First-principles data

Compound & Space group & Functional & Volume [Å³ per atom] & lab value \\
\hline
cubic Al & I4̄3m & r²SCAN & 16.4 & Al (Fm-3m): volume = 16.60 Å³/atom (diffraction) \\